Si2CGe (No. 156), substitutional P impurity at the Ge site (PGe), on 1 of 9 sublattice sites | r²SCAN | density of electronic states g(E) within roughly 0.4 eV on either side of the Fermi level: 0.188 states/eV per atom
Zr2Nb3CN4 (No. 8), neutral Nb-on-Zr antisite (NbZr) (next to 6 N), 30-atom supercell | r²SCAN | density of electronic states g(E) within roughly 0.4 eV on either side of the Fermi level: 0.329 states/eV per atom
NaBi (P4/mmm), Ge substituting for Bi, 12.5% Ge | PBE | density of electronic states g(E) within roughly 0.4 eV on either side of the Fermi level: 0.354 states/eV per atom
rutile CrO2 | AM05 | density of electronic states g(E) within roughly 0.4 eV on either side of the Fermi level: 0.353 states/eV per atom | spin polarization near EF: 93.39 % | maximum local spin moment: 2.089 μ_B
GdCo4Ni (Cmmm) | WC | density of electronic states g(E) within roughly 0.4 eV on either side of the Fermi level: 1.371 states/eV per atom | spin polarization near EF: -58.34 % | maximum local spin moment: 6.802 μ_B
CaCu5-type LaCu5 (No. 191) | r²SCAN | density of electronic states g(E) within roughly 0.4 eV on either side of the Fermi level: 0.570 states/eV per atom
ThCr4Al8 (No. 139) | LAK | density of electronic states g(E) within roughly 0.4 eV on either side of the Fermi level: 0.516 states/eV per atom | spin polarization near EF: -13.49 % | maximum local spin moment: 1.280 μ_B
NaLiNb4O10 (C2/m) | BLYP | density of electronic states g(E) within roughly 0.4 eV on either side of the Fermi level: 0.192 states/eV per atom
Ti2NbN3 (No. 139) | PBE | density of electronic states g(E) within roughly 0.4 eV on either side of the Fermi level: 0.426 states/eV per atom
TaNb2CN2 (No. 71), neutral vacancy on the C sublattice (VC), 30-atom supercell | optB88-vdW | density of electronic states g(E) within roughly 0.4 eV on either side of the Fermi level: 0.414 states/eV per atom
C15 Mg2Pr | RPBE+U | density of electronic states g(E) within roughly 0.4 eV on either side of the Fermi level: 1.397 states/eV per atom | spin polarization near EF: 42.65 % | maximum local spin moment: 2.562 μ_B [expt.: ordered moment = 2 μB (for Pr, neutron powder diffraction)]
CaCu5-type YCo5, substitutional Fe impurity at the Co site (FeCo) (6-fold site), 6.67% Fe doping | PBEsol | density of electronic states g(E) within roughly 0.4 eV on either side of the Fermi level: 1.279 states/eV per atom | spin polarization near EF: -68.84 % | total magnetization of the cell: 22.22 μ_B | maximum local spin moment: 2.523 μ_B